KIn5S8 [C2/m] was studied in r2SCAN meta-GGA, where its mean atomic volume equals 24 A^3/atom.
Within r2SCAN meta-GGA, cubic antiperovskite AlLa3N is found to have a logarithmic average phonon frequency ω_log in r2SCAN of 13.5 meV, a λ_L (clean limit, r2SCAN) of 71 nm, an intrinsic coherence length ξ_0 from r²SCAN of 3490 nm and an electron–phonon coupling constant times mean square phonon energy in r2SCAN of 137 meV².
Sc2(CN2)3 [C2/m] was studied in r²SCAN+D4, where its wavenumber of the lowest optical phonon at the Γ point equals 143 cm^-1 and its frequency of the highest optical mode at the Γ point (LO–TO splitting included) equals 2274 cm^-1.
tetragonal Ga2ZnGeN4 [P-42m] (temperature: 300, carriers: holes, doping: 19) was studied in r²SCAN's bands with HSE06's correction to the gap (with spin-orbit coupling), where its bandgap calculated with spin–orbit coupling (SOC) equals 2.68 eV. In experiments on Ga2ZnGeN4 (alloy, P63mc), the band gap is 3.02 eV.
cubic SrF2 [Fm-3m] was studied in r2SCAN meta-GGA, where its crystal density equals 4.30 g/cm³, its ΔE vs. competing phases equals -872 meV per atom and its atomisation energy per atom equals 5.42 eV/atom. Measurements on SrF2 (Fm-3m) find a density of 4.24 g/cm³ (293 K) and a cohesive energy of 5.28 eV per atom (heats of formation).
hexagonal La2NBr [P63/mmc] was studied in linear response in PBEsol, where its electron-phonon coupling constant equals 0.15.
Within GGA-PBEsol, WB2O6 [Cm] is found to have a formation energy per atom of -2.3 eV/atom.
Within r2SCAN meta-GGA, monoclinic cesium nitride (CsN3) [C2/m] is found to have a formation energy per atom of -0.2 eV/atom. Experiment gives CsN3 (I4/mcm) a formation enthalpy of -2.4 kcal/mol, or -0.026 eV/atom (298 K).
Within r²SCAN+rVV10, trigonal potassium copper selenide (KCu3Se2) [P-3m1] is found to have a crystal density of 4.39 g/cm³, a ΔE vs. competing phases of 75 meV per atom and an atomisation energy per atom of 3.58 eV/atom.
Within r2SCAN meta-GGA, hexagonal lanthanum hydride (LaH3) [P63cm] is found to have a crystal density of 4.82 g/cm³ and a ΔE vs. competing phases of -35 meV per atom. As measured, LaH3 (phase not stated) has a density of 5.26 g/cm³ (described as amorphous).
Within r2SCAN meta-GGA, orthorhombic B2O3 [Fdd2] is found to have a crystal density of 2.15 g/cm³, a ΔE vs. competing phases of 36 meV per atom and an atomisation energy per atom of 6.69 eV/atom. When B2O3 (amorphous, vitreous) is measured, the density is 1.8766 g/cm³ (273 K). When B2O3 (phase not stated) is measured, the cohesive energy is 754.43 kcal/mol (single crystal, atomization enthalpy at 298.15 K).
trigonal Hf-Pd-Pt-Sn compound Hf3PdPt2Sn3 [P3m1] was studied in r²SCAN+rVV10, where its mean atomic volume equals 21 A^3/atom.